Calculated properties

TaNb3As2P2 [Pmm2] (+2.4% uniaxial strain along [001]) was studied in GGA-PBEsol, where its mean density of states in a window of roughly ±0.2 eV centred on E_F equals 0.173 states/eV per atom, its E_strained − E_unstrained equals 5.342 meV atom⁻¹ and its axial stress under uniaxial loading (tensile positive) equals 4.362 GPa.

Within GFN1-xTB (tight binding), Al4As3Sb [No. 160] (under 4 GPa) (remark: without LO-TO splitting) is found to have a maximum zone-center phonon frequency (no LO-TO splitting) of 444 cm⁻¹.

Within LDA, Pt3PdSi4 [No. 6] (remark: without LO-TO splitting) is found to have a maximum zone-center phonon frequency (no LO-TO splitting) of 412 cm⁻¹.

CsBiO3 [No. 221] was studied in GGA-PBEsol, where its computed VBM–CBM gap equals 0.00 eV.

CdMnTe2 [P-4m2] was studied in LDA+U, where its net spin moment equals 0.00 μB per atom.

In the lab, unstrained Cs2SnI6 (Fm-3m) shows a volume of 43.67 Å³/atom (293 K, diffraction). Within PET-MAD-S 1.6 (machine-learned potential), Cs2SnI6 double perovskite ((001) plane strained biaxially by +1.5%) is found to have a mean atomic volume of 45.4 A^3/atom.

W2Mo3 [No. 12] (+1.5% uniaxial deformation along [100], cell otherwise fixed) was studied in SevenNet-0 (machine-learned potential), where its E_strained − E_unstrained equals 3.733 meV atom⁻¹ and its axial stress under uniaxial loading (tensile positive) equals 4.867 GPa.

Within GGA-PBE, Li3Zn [No. 225] is found to have a minimum optical phonon frequency ω_min at the Γ point (imaginary modes negative) of 173.2 cm⁻¹.

Cs2NaCuO2 [No. 12] was studied in GGA-PBEsol, where its Voigt–Reuss–Hill shear modulus equals 4.70 GPa, its modulus of elasticity (Hill average) equals 12.33 GPa, its isotropic Poisson ratio (VRH) equals 0.312, its isotropic aggregate V_P equals 2.186 km s⁻¹ and its polycrystalline transverse sound velocity equals 1.143 km s⁻¹.

In the lab, unstrained SrO (Fm-3m) shows a band gap of 6.0 eV. SrO [No. 194] (at the lattice parameters of BaO) was studied in optB88-vdW, where its computed VBM–CBM gap equals 2.09 eV.

Within PBE+U, SrMnV2O7 [P21] is found to have a cell parameter a of 5.327 Å, a cell length b of 10.93 Å, a cell length c of 5.534 Å and a lattice angle β of the conventional cell of 92.50 °.

La-123 (Ba2LaCu3O7) was studied in PET-MAD-S 1.6 (machine-learned potential), where its mean atomic volume equals 13.7 A^3/atom.

Within GGA-PBEsol, Mg2Mn3AlS8 [No. 166] (at the lattice parameters of Mg2Mn3AlSe8) is found to have an average nearest-neighbor distance ⟨d_NN⟩ of 2.526 Å and a mean S-site bond distance (CN = 4) of 2.544 Å.

Within PET-OMat-S (machine-learned potential), W4Cr2CN [No. 164] is found to have a mean atomic volume of 12.8 A^3/atom.

GaAlP2 [No. 160] (under 1.5 GPa) was studied in GGA-PBEsol, where its cell parameter a equals 3.836 Å, its cell length c equals 18.79 Å, its crystallographic density D_x equals 3.301 g cm⁻³, its average nearest-neighbor distance ⟨d_NN⟩ equals 2.347 Å, its min. Al–1NN distance equals 2.349 Å and its maximum first-shell Al–neighbour separation r_max equals 2.354 Å.

Within PW91, a sheet of ZrTi3Te4P2 is found to have a mean density of states in a window of roughly ±0.2 eV centred on E_F of 0.431 states/eV per atom.

Within GGA-PBE, MoNb7N8 [No. 10] is found to have a mean density of states in a window of roughly ±0.4 eV centred on E_F of 0.492 states/eV per atom.

Within LDA, AgCuO4 [No. 74] (+2% uniaxial deformation along [010], cell otherwise fixed) is found to have a net spin moment of 0.01 μB per atom.

Within LDA, WSeTe [P63mc] (+2% uniaxial strain along [11-20]) is found to have an orientationally averaged effective hole mass (harmonic average) of 0.901 m_e.

Within MACE-MPA-0 (machine-learned potential), NiVAs2 [Pmn21] (remark: without LO-TO splitting) is found to have a maximum zone-center phonon frequency (no LO-TO splitting) of 243 cm⁻¹.

Within LDA, CdZnTe2 [No. 160] ((0001) plane strained biaxially by -1.5%) is found to have a computed minimum direct energy gap of 0.693 eV.

Mn3Co2Ni7 [No. 10] ((001) plane strained biaxially by -1.6%) was studied in GGA-PBEsol, where its cell parameter a equals 4.873 Å, its cell length b equals 3.411 Å, its cell length c equals 7.857 Å, its crystallographic density D_x equals 9.222 g cm⁻³, its average nearest-neighbor distance ⟨d_NN⟩ equals 2.425 Å and its min. Mn–1NN distance equals 2.419 Å.

As measured, TaC (cubic, Fm-3m) has a formation enthalpy of -142.7 kJ/mol (298 K). Within PET-OMat-S (machine-learned potential), TaC [No. 216] is found to have an E_form of -0.11 eV per atom.

PbHfN2 [No. 129] (at the lattice parameters of PbTiN2) was studied in GGA-PBEsol, where its orientationally averaged effective hole mass (harmonic average) equals 0.222 m_e.